(010) monoclinic Li3Al2GaO6 surface (C2/m), d_slab = 12.8 Å; r2SCAN meta-GGA; specific surface energy: 2.19 J/m²
rhombohedral NaLuS2 (R-3m); GGA-PBEsol; average volume per atom: 21.2 A^3/atom; vs experiment: volume = 21.69 Å³/atom (300 K, diffraction)
VSn2S6 (C2/m), sheet, 1 layer; DFT-LDA; net magnetic moment μ: 0.11 Bohr magnetons per atom
rhombohedral Mg2SSe (R3m), bromine atom occupying a selenium lattice site (Br_Se) (site 1 of 2), 1/8 substitution; GGA-PBEsol; calculated maximum bandgap in the neighbourhood of the Fermi energy: 2.313 eV; calculated energy gap between occupied and unoccupied states: 0.000 eV
TaSSe (P3m1), I substituting for Se (site 4 of 4), 1 in 12; PBE+D3(BJ); substitution energy E_sub: 0.06 eV
Si4GeC3 (P-43m), Al substituting for Si, 1 in 16; GGA-PBEsol; substitution energy E_sub: 0.44 eV
(100) orthorhombic In2GaAs3 surface (Imm2), d_slab = 6.4 Å; GGA-PBE; calculated minimum direct band gap: 0.871 eV
akimotoite (MgSiO3) (R-3); PBE0@PBE; calculated band-gap energy: 8.31 eV; vs experiment: MgSiO3 (enstatite, Pbca): band gap = 8.8 eV (300 K, normal-incidence specular reflectance)